Calculated properties

[AFQMC on the volume (with the RPA's size correction)] ZnTe (zinc telluride): volume by AFQMC = 28.49 Å³ per atom, correction by AFQMC to the volume = -0.3 %, bulk modulus by AFQMC = 50 GPa; vs measured: volume = 28.22 Å³/atom (diffraction), bulk modulus = 51 GPa (zincblende)
[AFQMC on the volume (with the RPA's size correction)] α-quartz-type beryllium difluoride: volume by AFQMC = 11.06 Å³ per atom, correction by AFQMC to the volume = 2.1 %; vs measured: volume = 11.21 Å³/atom (100 K, diffraction)